DFT results

When HfGeSi2O8 (space group Immm) is calculated with DFT (PBEsol), the directional harmonic mean hole mass ⟨1/mh*⟩⁻¹ is 1.534 m_0, the polycrystalline shear modulus in the Voigt-Reuss-Hill approximation is 135.8 GPa, the modulus of elasticity (Hill average) is 345.2 GPa, the Poisson's ratio νH in the Hill approximation is 0.271 and the aggregate compressional wave velocity VP is 8.231 km s⁻¹.
We ran SCAN+rVV10 on Hg2SeS (space group P1) and found that its directional harmonic mean hole mass ⟨1/mh*⟩⁻¹ is 1.047 m_0 and its enthalpy of mixing ΔH_mix from the P3221 end members HgSe and HgS is 4.766 meV atom⁻¹.
When NaAlS2 (space group R3m) is calculated with r2SCAN meta-GGA (remark: doubtful), the directional harmonic mean hole mass ⟨1/mh*⟩⁻¹ is 0.827 m_0.
When Zn3STe2 (space group Imm2) is calculated with r²SCAN+rVV10, the directional harmonic mean hole mass ⟨1/mh*⟩⁻¹ is 0.266 m_0.
We ran optB88-vdW on ZnP2 (space group I4122, no. 98) and found that its directional harmonic mean hole mass ⟨1/mh*⟩⁻¹ is 0.255 m_0. Experiment gives ZnP2 (P21/c) a hole mass of 4.27 m_e (along a, exciton reflectivity and transmission spectra).
We ran vdW-DF2 on MgCdSeS (space group I41md) (remark: doubtful: the gap is so narrow that the bands may be inverted) and found that its directional harmonic mean hole mass ⟨1/mh*⟩⁻¹ is 0.548 m_0.
When LaTaN2O (space group Pmc21, no. 26) is calculated with r2SCAN meta-GGA (remark: doubtful), the directional harmonic mean hole mass ⟨1/mh*⟩⁻¹ is 1.421 m_0.
When YInS2 (space group R-3m) is calculated with DFT (PBEsol), the directional harmonic mean hole mass ⟨1/mh*⟩⁻¹ is 0.271 m_0, the polycrystalline shear modulus in the Voigt-Reuss-Hill approximation is 27.47 GPa, the modulus of elasticity (Hill average) is 69.22 GPa, the single-crystal elastic constant C11 is 85.76 GPa and the single-crystal elastic constant C12 is 23.03 GPa.
When Cs2Na3LiP2 (space group Pm, no. 6) is calculated with SG4, the directional harmonic mean hole mass ⟨1/mh*⟩⁻¹ is 1.071 m_0 and the highest phonon frequency at q = 0 for the cell used in the calculation is 303.6 cm⁻¹.
We ran r2SCAN meta-GGA on In2GaAl3N6 (space group P31m, no. 157) and found that its directional harmonic mean hole mass ⟨1/mh*⟩⁻¹ is 0.541 m_0.
When La2Te3 (space group R-3c) is calculated with DFT (PBEsol), the directional harmonic mean hole mass ⟨1/mh*⟩⁻¹ is 0.537 m_0, the polycrystalline shear modulus in the Voigt-Reuss-Hill approximation is 7.25 GPa, the modulus of elasticity (Hill average) is 20.54 GPa, the single-crystal elastic constant C11 is 55.34 GPa and the single-crystal elastic constant C12 is 44.30 GPa.
We ran DFT (PBEsol) on LiAlSe2 (space group P-4m2, no. 115) (remark: doubtful) and found that its directional harmonic mean hole mass ⟨1/mh*⟩⁻¹ is 0.958 m_0.
When La4SeS3At4 (space group Cm, no. 8) is calculated with rVV10, the directional harmonic mean hole mass ⟨1/mh*⟩⁻¹ is 0.588 m_0, the polycrystalline shear modulus in the Voigt-Reuss-Hill approximation is 10.72 GPa, the modulus of elasticity (Hill average) is 28.43 GPa, the highest phonon frequency at q = 0 for the cell used in the calculation is 260.8 cm⁻¹, the enthalpy of mixing ΔH_mix from the R-3m end members LaSAt and LaSeAt is 5.319 meV atom⁻¹ and the Poisson's ratio νH in the Hill approximation is 0.326.
When Bi2S2Se (space group Immm, no. 71) is calculated with r2SCAN meta-GGA, the directional harmonic mean hole mass ⟨1/mh*⟩⁻¹ is 0.257 m_0.
We ran DFT-LDA on ilmenite-type CaPbO3 (remark: doubtful) and found that its directional harmonic mean hole mass ⟨1/mh*⟩⁻¹ is 2.063 m_0.
When Ba2SrWO6 (space group I4/m) is calculated with r2SCAN meta-GGA (remark: doubtful), the directional harmonic mean hole mass ⟨1/mh*⟩⁻¹ is 3.279 m_0.
When SrZnAsH (space group P3m1, no. 156) is calculated with WC, the directional harmonic mean hole mass ⟨1/mh*⟩⁻¹ is 0.369 m_0.
When Cd2Mg2STe3 (space group Pmm2, no. 25) is calculated with DFT (PBEsol), the directional harmonic mean hole mass ⟨1/mh*⟩⁻¹ is 0.302 m_0, the polycrystalline shear modulus in the Voigt-Reuss-Hill approximation is 13.37 GPa, the modulus of elasticity (Hill average) is 36.29 GPa, the Poisson's ratio νH in the Hill approximation is 0.357 and the aggregate compressional wave velocity VP is 3.606 km s⁻¹.
We ran HSE06 hybrid DFT on InAlGaAs2Sb (space group Cm, no. 8) (remark: doubtful: the gap is so narrow that the bands may be inverted) and found that its directional harmonic mean hole mass ⟨1/mh*⟩⁻¹ is 0.106 m_0.
We ran r2SCAN meta-GGA on KLiBe2As2 (space group P-3m1, no. 164) and found that its directional harmonic mean hole mass ⟨1/mh*⟩⁻¹ is 0.354 m_0.
We ran DFT-LDA on Li2ScGaTe4 (space group I-4) and found that its directional harmonic mean hole mass ⟨1/mh*⟩⁻¹ is 0.905 m_0.
When KRbCdZn2Se4 (space group Cm, no. 8) is calculated with DFT (PBEsol) (remark: doubtful), the directional harmonic mean hole mass ⟨1/mh*⟩⁻¹ is 0.711 m_0.
We ran LAK on ordered In0.8Al0.2Sb (space group I-4m2, no. 119) and found that its directional harmonic mean hole mass ⟨1/mh*⟩⁻¹ is 0.097 m_0.
When Rb3SeO4H (space group P-43m, no. 215) is calculated with DFT (PBEsol), the directional harmonic mean hole mass ⟨1/mh*⟩⁻¹ is 0.931 m_0, the polycrystalline shear modulus in the Voigt-Reuss-Hill approximation is 12.56 GPa, the modulus of elasticity (Hill average) is 31.92 GPa, the single-crystal elastic constant C11 is 37.50 GPa and the single-crystal elastic constant C12 is 16.06 GPa.
When Mg3AlGaO6 (space group R3m, no. 160) is calculated with r2SCAN meta-GGA (remark: doubtful), the directional harmonic mean hole mass ⟨1/mh*⟩⁻¹ is 4.712 m_0.
When ZnIn2HfO6 (space group R3, no. 146) is calculated with DFT (PBEsol), the directional harmonic mean hole mass ⟨1/mh*⟩⁻¹ is 1.491 m_0, the polycrystalline shear modulus in the Voigt-Reuss-Hill approximation is 54.10 GPa, the modulus of elasticity (Hill average) is 146.1 GPa, the single-crystal elastic constant C11 is 277.1 GPa and the single-crystal elastic constant C12 is 150.1 GPa.
We ran r²SCAN+D3(BJ)-ATM on Ba2Y2O5 (space group C2/m, no. 12) and found that its directional harmonic mean hole mass ⟨1/mh*⟩⁻¹ is 1.376 m_0.
When Cu2CdSiS4 (space group Pc) is calculated with r2SCAN meta-GGA, the directional harmonic mean hole mass ⟨1/mh*⟩⁻¹ is 0.731 m_0.
We ran DFT-LDA on CaGa2P2O7 (space group R32, no. 155) and found that its directional harmonic mean hole mass ⟨1/mh*⟩⁻¹ is 1.682 m_0.
When Ca6Se3Te2S (space group C2/m) is calculated with r2SCAN meta-GGA, the directional harmonic mean hole mass ⟨1/mh*⟩⁻¹ is 0.431 m_0, the highest phonon frequency at q = 0 for the cell used in the calculation is 250.8 cm⁻¹ and the enthalpy of mixing ΔH_mix from the R-3m end members Ca2SeTe and Ca2SeS is 19.18 meV atom⁻¹.
When PSeCl (space group P3m1, no. 156) is calculated with PBEsol+D3, the directional harmonic mean hole mass ⟨1/mh*⟩⁻¹ is 0.798 m_0, the polycrystalline shear modulus in the Voigt-Reuss-Hill approximation is 24.02 GPa, the modulus of elasticity (Hill average) is 59.68 GPa, the single-crystal elastic constant C11 is 111.0 GPa and the single-crystal elastic constant C12 is 28.36 GPa.
We ran DFT-LDA on In2SrF4 (space group I4/mmm, no. 139) and found that its directional harmonic mean hole mass ⟨1/mh*⟩⁻¹ is 0.937 m_0, its polycrystalline shear modulus in the Voigt-Reuss-Hill approximation is 22.21 GPa, its modulus of elasticity (Hill average) is 56.24 GPa, its single-crystal elastic constant C11 is 72.28 GPa and its single-crystal elastic constant C12 is 39.85 GPa.